Al2ZrS5 (P21/m, No. 11) by r²SCAN+rVV10 -> formation energy from the elements -1.39 eV per atom
Lu3MgZrN5 (P3m1), (01-13) surface by r2SCAN meta-GGA -> surface energy 1.35 J m⁻²
Ni2Au (P4/nmm, No. 129) by r2SCAN meta-GGA -> formation energy from the elements 0.08 eV per atom
(031) InSn2Sb surface (Pmmn, No. 59) by r²SCAN+rVV10 -> surface energy 0.70 J m⁻²
Hf5C2 (R-3m) by r2SCAN meta-GGA -> net magnetization 0.00 μB/atom
(10-1) Ca2MgS3 surface (C2/m, No. 12) by r2SCAN meta-GGA -> ionization energy 5.22 eV
VTe (R-3m) by r²SCAN+rVV10 -> formation energy from the elements -0.50 eV per atom
(11-20) Th2Fe9Si surface (P3m1, No. 156) by r2SCAN meta-GGA -> surface energy 1.97 J m⁻²
In2GeSe5 (C2221, No. 20) by r²SCAN+rVV10 -> density ρ 5.11 g/cc, decomposition energy ΔEd (compound minus competing phases) 20 meV atom⁻¹, E_coh 3.37 eV per atom
Mg3Sb2As4 (C2/m, No. 12) by r²SCAN+rVV10 -> formation energy from the elements -0.36 eV per atom
La2Th3 (R-3m, No. 166) by r²SCAN+rVV10 -> G 29.7 GPa, Young's modulus of elasticity 71.5 GPa
(0001) Al3CrO6 surface (R-3, No. 148) by r²SCAN+U -> surface energy 1.67 J m⁻²
Nb2V3Ge (R-3m), (02-21) surface by DFT (PBEsol) -> surface energy 2.63 J m⁻²
ScF3 (P3121, No. 152) by r2SCAN meta-GGA -> volume 12.7 Å3/atom; vs experimental value: ScF3 (Pm-3m): volume = 16.15 Å³/atom (300 K, diffraction)
MnRuO3(SO4) (P-1, No. 2) by r²SCAN+U+rVV10 -> decomposition energy ΔEd (compound minus competing phases) 61 meV atom⁻¹, electronic density of states at the Fermi level N(EF) 0.12 per eV per atom
(001) Tc3Mn4Os surface (Pm, No. 6) by r2SCAN meta-GGA -> surface energy 2.16 J m⁻²
MoMn3C (P-4m2) by r2SCAN meta-GGA -> density ρ 7.62 g/cc, E_coh 4.42 eV per atom, electronic density of states at the Fermi level N(EF) 0.442 per eV per atom
Cr4Si3 (P2, No. 3) by r2SCAN meta-GGA -> volume 12.4 Å3/atom
(11-20) Fe3Sc2GaO9 surface (P-3c1, No. 165) by r²SCAN+U -> surface energy 1.18 J m⁻²
Cu3(SeO3)2F2 (C2/m, No. 12) by r²SCAN+U+rVV10 -> formation energy from the elements -1.05 eV per atom
KSbO3-type Bi3Os3O11 by DFT (PBEsol) (remark: the magnetic order is undecided) -> largest site-resolved magnetic moment 0.10 μ_B, magnetization 0.03 T, magnitude of the spin polarisation P at the Fermi energy 28 %, energy gain of the FM state over the most stable alternative spin configuration 0.0 meV per magnetic atom
In2GeSe2 (R3m, No. 160) by r²SCAN+rVV10 -> volume 28.1 Å3/atom
Mg4VO5 (R-3m, No. 166), pair: Mg V by a learned potential, in random cells that it relaxed and DFT didn't -> MLFF-predicted energy of ordering for MLFF-relaxed structures not relaxed in DFT 3 meV atom⁻¹
Na6Co2O5 (P42/mnm) by r²SCAN+U -> volume 14.7 Å3/atom